Computed values

L12 titanium trialuminide (space group Pm-3m, no. 221), under uniaxial strain of +1% in the [110] direction; PET-OMAD-S (machine-learned potential); mean atomic volume: 15.5 Å^3/atom
Sc3Pt2Sn3 (space group P-62m, no. 189); r2SCAN; mean atomic volume: 20.4 Å^3/atom
CaCoAuGe2 (space group F222, no. 22); LDA; density of states within about 0.4 eV of the Fermi energy: 0.676 states/eV per atom; spin polarisation near the Fermi level: -22.88 %; largest single-site spin moment (m_max): 0.954 Bohr magnetons
Hg3Cd5S8 (space group R3m, no. 160); AM05 (remark: doubtful: it includes the strain energy of another functional's geometry); heat of formation: -0.41 eV atom⁻¹
Ni2CuAl3 (space group P-3m1, no. 164); PET-OMat-S (machine-learned potential) (remark: without LO-TO splitting); top zone-centre optical mode: 330 cm-1
IrPtSi (space group F-43m); PBEsol; C44: 68.03 GPa; Hill-averaged Poisson ratio: 0.332; longitudinal wave velocity of the polycrystalline aggregate: 5.031 km/s; v_t (polycrystal): 2.521 km/s; Θ_D (elastic): 342.6 K
Sn3P4 (space group P-43m, no. 215); LDA; mean atomic volume: 23.5 Å^3/atom
Ag2Bi2SeTe3 (space group C2/m, no. 12); AM05 (remark: doubtful: it includes the strain energy of another functional's geometry); heat of formation: -0.12 eV atom⁻¹
yttrium vanadate (YVO4) (space group P4/nbm, no. 125); PET-OMat-S (machine-learned potential); mean atomic volume: 12.1 Å^3/atom; vs lab value: YVO4 (I41/amd): volume 13.28 Å³/atom (diffraction)
SnSi2 (space group I41/amd, no. 141), -0.75% (001) biaxial strain; r2SCAN; elastic strain energy: 1.140 meV/atom; mean in-plane stress σ_∥ (positive = tensile): -1.006 GPa
Ta5Rh (space group P4/mmm, no. 123), +1% (001) biaxial strain; HSE12; computed bandgap: 0.00 eV
ScHfN (space group P-6m2); HSE06; computed bandgap: 0.00 eV
FrRb3I4 (space group Cmmm); r2SCAN+D3(BJ)-ATM; electron effective mass m*: 0.34 m₀
Mg3Zr2Ru (space group P4/mmm, no. 123); r2SCAN; density ρ: 4.758 g cm⁻³; ⟨d_NN⟩: 2.949 Å; a: 3.204 Å; unit cell dimension c: 12.11 Å; mean Zr-site bond distance (CN = 13): 3.097 Å
NbAsP (space group P4/nmm, no. 129); r2SCAN; bulk resistivity at room temperature: 47.0 uOhm cm
MgHg3SeTe3 (space group R3m, no. 160); WC (remark: doubtful: it includes the strain energy of another functional's geometry); heat of formation: -0.34 eV atom⁻¹
K4AuCl3 (space group Pm-3m, no. 221); BEEF-vdW; longitudinal wave velocity of the polycrystalline aggregate: 3.077 km/s; v_t (polycrystal): 1.733 km/s; Θ_D (elastic): 174.5 K
Ti2Pt2SnSi (space group P-4m2); vdW-DF-C09; directionally averaged hole effective mass (harmonic mean): 0.750 m₀
chalcopyrite copper indium selenide (space group I-42d, no. 122), +0.8% (110) biaxial strain; PET-OMat-S (machine-learned potential); wavenumber of the lowest-lying optical phonon at the Brillouin zone centre (negative if imaginary): 54.95 cm-1
Pd2Te2SeS (space group Pm); PBEsol; density of states within about 0.2 eV of the Fermi energy: 0.449 states/eV per atom; Hill shear modulus: 27.54 GPa; modulus of elasticity (Hill average): 73.70 GPa; ħω_p (directional average): 4.822 eV; orientationally averaged ρλ figure of merit: 14.44 10⁻¹⁶ Ω m²; Hill-averaged Poisson ratio: 0.338
Bi2ScAlO6 (space group R3, no. 146), -0.75% (0001) biaxial strain; LDA; elastic strain energy: 1.683 meV/atom; mean in-plane stress σ_∥ (positive = tensile): -2.727 GPa
ScCuSe2 (space group R-3m, no. 166); RPA@r2SCAN; heat of formation: -1.20 eV atom⁻¹
Sc4Zr2Al2ON (space group I4/mmm); HSE06; mean atomic volume: 16.9 Å^3/atom
SrCa2O3 (space group P-3m1); PBEsol; computed direct band gap: 3.566 eV